Simulation summary

hexagonal La2O3
functional: r2SCAN+D4
formation energy from the elements: -3.7 eV per atom
measured: formation enthalpy -1793 kJ/mol (A-type (hexagonal), 298.15 K, combustion calorimetry)

monoclinic CuF2
functional: PBE+D3
average volume per atom: 12 A^3/atom
measured: volume 11.57 Å³/atom (diffraction)

K4Ge(P2S6)2 in C2/c, structure from r2SCAN with the rVV10 vdW correction
functional: r2SCAN+rVV10 with independent particles and HSE06's gap, where absorption reaches 1 per μm
remark: by direct transitions alone, 0.14 eV above the indirect gap
theoretical optical band gap: 3.30 eV
measured: K4Ge(P2S6)2 (monoclinic): band gap 3.0 eV (single crystal)

cubic CrN
functional: r2SCAN+rVV10
formation energy from the elements: -0.9 eV per atom
measured: formation enthalpy -0.6073 eV/atom (298 K)